DFT results

rev-vdW-DF2 predicts that LuGa<sub>2</sub>AlS<sub>6</sub> (space group R3) (+3% biaxial strain in the (0001) plane) has a mean electron effective mass of 0.19 m_e.
DFT-LDA predicts that 1T-hafnium disulfide (-2% biaxial strain in the (0001) plane) has a calculated band gap of 0.57 eV. Experimentally, unstrained HfS2 (1T octahedral layered, P-3m1) has a band gap of 1.96 eV.
DFT (r2SCAN) gives WMo3C4 (space group Pmm2) (+2.4% biaxial strain in the (001) plane) a lattice constant a of 2.892 Å, a lattice constant b of 5.974 Å, a lattice constant c of 4.980 Å, a density of 10.03 g/cm³, a mean distance to the nearest neighbour of 2.209 Å and a shortest distance from C to its first shell of neighbours of 2.203 Å.
DFT (PBE) predicts that ZrMoC<sub>2</sub> (space group R-3m) has a volume of 11.5 Å³/atom.
DFT (PBE) gives TaSbO<sub>5</sub> (space group Cmmm) (remark: doubtful: it includes the strain energy of another functional's geometry) a formation energy of -1.87 eV/atom.
DFT (PBE) gives Mn<sub>2</sub>NiAuSb<sub>2</sub> (space group R3m) (+0.5% biaxial strain in the (0001) plane) a density of states within about 0.2 eV of the Fermi level of 0.238 states/eV per atom, a spin polarisation near the Fermi level of 50.87 %, a largest spin moment on one atom of 4.052 μB, an energy relative to the unstrained cell of 0.370 meV/atom and a mean in-plane stress, positive in tension of 0.717 GPa.
GW (G0W0 from PBE) gives galena (PbS) (space group Fm-3m) a calculated band gap of 0.62 eV. In the lab, it shows a band gap of 0.41 eV (direct).
PET-OMat-S (machine-learned potential) gives Ta<sub>4</sub>Nb<sub>3</sub>C<sub>7</sub> (space group R3m) a bulk modulus of 302 GPa.
DFT (PBEsol) gives Pt<sub>2</sub>CoPdGe<sub>2</sub>Si<sub>2</sub> (space group Pm) a density of states within about 0.2 eV of the Fermi level of 0.294 states/eV per atom.
MACE-MPA-0 (machine-learned potential) predicts that ScPb2PS6 (space group Fm-3m) (at 2 GPa) has a volume of 20.9 Å³/atom.
PET-OMat-S (machine-learned potential) predicts that ordered Ba<sub>0.5</sub>Sr<sub>0.5</sub>TiO<sub>3</sub> (space group P4/mmm) (P4/mmm order with 33% unlike pairs) (remark: doubtful: the cells may differ in a second way, such as a distortion that only some of them made, so their differences needn't come from the stated change) has a volume of 12.7 Å³/atom.
PET-MAD-S 1.6 (machine-learned potential) gives ZrOS (space group P213) (+1.5% uniaxial strain along [111]) an energy relative to the unstrained cell of 1.616 meV/atom and a uniaxial stress, positive in tension of 2.224 GPa.
DFT-LDA predicts that ordered In<sub>0.5</sub>Ga<sub>0.5</sub>N (space group P-4m2) (+4.5% uniaxial strain along [001]) (remark: without LO-TO splitting) has a highest zone-center phonon frequency of 633 cm-1.
DFT (PBE) predicts that titanium dioxide-II (-1.5% biaxial strain in the (100) plane) has a hole mass (harmonic mean over directions) of 2.028 m_e, an energy relative to the unstrained cell of 4.581 meV/atom and a mean in-plane stress, positive in tension of -4.426 GPa. Measurements on unstrained TiO2 (anatase, I41/amd) find a hole mass of 0.8 m_e.
DFT (PBEsol) predicts that Bi2AlGaO6 (space group R3) has a volume of 11.5 Å³/atom.
DFT (PBEsol) gives ordered Cd<sub>0.5</sub>Hg<sub>0.5</sub>S (space group P3m1) (+1.5% biaxial strain in the (0001) plane) a lattice constant a of 4.212 Å, a lattice constant c of 6.656 Å, a density of 6.123 g/cm³, a mean distance to the nearest neighbour of 2.549 Å, a shortest distance from Hg to its first shell of neighbours of 2.558 Å and a longest distance from Hg to its first shell of neighbours of 2.567 Å.